Simulation summary

Calculations on Ga4AlP4As (Imm2) (+0.8% biaxial strain in the (001) plane) with GGA-PBEsol yield a lattice parameter along the a axis of 3.912 Å, a cell length b of 3.913 Å, a lattice constant c of 27.20 Å, a density of 4.026 g cm⁻³, an average nearest-neighbor distance of 2.376 Å and a shortest center-to-vertex distance in the Al coordination polyhedron of 2.375 Å.

Calculations on MoNbC₂ (No. 25) (biaxially strained by +1% in the (001) plane, cell otherwise fixed) with SCAN yield an average DOS within approximately ±0.2 eV of the Fermi level of 0.632 states/eV per atom, a mean magnitude of the group velocity on the Fermi surface of 3.661 10⁵ m/s, an E_strain of 5.674 meV per atom and an avg. in-plane stress (+ = tension) of 7.727 GPa.

With LAK, we obtain for δ′-dititanium nitride (at 2.5 GPa) an average DOS within approximately ±0.2 eV of the Fermi level of 0.401 states/eV per atom.

Calculations on NiCuAl2 (Cm) with SevenNet-0 (machine-learned potential) yield a lowest zone-center optical phonon frequency (negative if imaginary) of 111.7 cm^-1.

Calculations on omeiite (OsAs2) (Pnnm) with GGA-PBE yield an average volume per atom of 17.5 Å³/atom. Experiment gives it a volume of 16.66 Å³/atom (298 K, diffraction).

Calculations on ordered Ga₀.₇₅Al₀.₂₅N (No. 8) with HSE06@PBE yield a calculated Eg (direct) of 3.478 eV. In experiments on Ga0.75Al0.25N (alloy, P63mc), the band gap is 3.95 eV (film, 106 nm, 300 K, spectroscopic ellipsometry).

With GGA-PBEsol, we obtain for YF3 (Pm-3m) (started as Pm-3m) (remark: without LO-TO splitting) a maximum zone-center phonon frequency (no LO-TO splitting) of 426 cm^-1. Measurements on YF3 (Pnma) find a highest zone-centre phonon of 514 cm⁻¹ (295 K, polarized Raman).

With r²SCAN, we obtain for 3R-gallium(II) selenide (remark: doubtful: it includes the strain energy of another functional's geometry) an energy per atom referenced to the P63mc structure of 0.19 meV per atom.

With HSE06@PBE, we obtain for NbInC₂ (No. 186) (under biaxial strain of -1.2% in the (112̄0) plane) a calculated Eg (direct) of 1.670 eV.

With MACE-MPA-0 (machine-learned potential), we obtain for NbSiC2 (P63mc) (remark: without LO-TO splitting) a maximum zone-center phonon frequency (no LO-TO splitting) of 693 cm^-1.

Calculations on SnGeSiN₄ (No. 8) (under biaxial strain of +0.5% in the (001) plane) with PET-OMat-S+D3(BJ) (machine-learned potential) yield an average volume per atom of 10.6 Å³/atom.

Calculations on Mo (molybdenum) with GGA-PBEsol yield an average DOS within approximately ±0.2 eV of the Fermi level of 0.629 states/eV per atom and a mean magnitude of the group velocity on the Fermi surface of 7.711 10⁵ m/s.

Calculations on NiIrGeSi (No. 6) (under biaxial strain of -1.5% in the (001) plane) with GGA-PBE yield an average DOS within approximately ±0.2 eV of the Fermi level of 0.367 states/eV per atom, an E_strain of 5.586 meV per atom and an avg. in-plane stress (+ = tension) of -4.158 GPa.

With r2SCAN+D4, we obtain for wurtzite MgO (P63mc) (+3.6% shear strain between [1-100] and [0001]) an effective mass of electrons of 0.37 m₀.

Calculations on ZrCdAu₆Se₆ (No. 146) with GGA-PBEsol yield an average volume per atom of 24.2 Å³/atom.

With GGA-PBE, we obtain for a sheet of BiGaSeTe2 an electron affinity χ of 4.37 eV.

With GGA-PBE, we obtain for RuMoN (No. 119) (at 12 GPa) an average DOS within approximately ±0.2 eV of the Fermi level of 0.801 states/eV per atom.

With GGA-PBE, we obtain for ordered AlP₀.₅As₀.₅ (No. 115) a lowest zone-center optical phonon frequency (negative if imaginary) of 87.38 cm^-1 and a mean high-frequency relative permittivity of 8.830.

Calculations on ZnSe (P63mc) (on the lattice of ZnS) with GGA-PBEsol yield a K0 of 124 GPa. In experiments on unstrained ZnSe (zincblende, F-43m), the bulk modulus is 62 GPa (ultrasonic).

With PET-OMAD-S (machine-learned potential), we obtain for CuInTe2 (P4/mmm) a K0 of 60 GPa. Experimentally, CuInTe2 (I-42d) has a bulk modulus of 45 GPa (at room temperature).

Calculations on HfTiGeSi3 (C2) with GGA-PBEsol yield an average DOS within approximately ±0.2 eV of the Fermi level of 0.345 states/eV per atom.

Calculations on CrTaN₂ (No. 123) (under biaxial strain of +3% in the (001) plane) with LDA yield an average DOS within approximately ±0.2 eV of the Fermi level of 0.477 states/eV per atom, a mean magnitude of the group velocity on the Fermi surface of 5.873 10⁵ m/s, a spin polarization around the Fermi energy of 4.24 % and a maximum atom-resolved spin moment of 2.271 μB.

Calculations on Cu₂CsBr₃ (No. 63) (uniaxial strain ∥ [010]: +0.5%) with r²SCAN yield an average volume per atom of 29.4 Å³/atom. When unstrained Cu2CsBr3 (Cmcm) is measured, the volume is 29.52 Å³/atom (diffraction).

Calculations on In₈O₈STe₃ (No. 123) with MACE-MPA-0 (machine-learned potential) yield an enthalpy of formation of -1.03 eV/atom.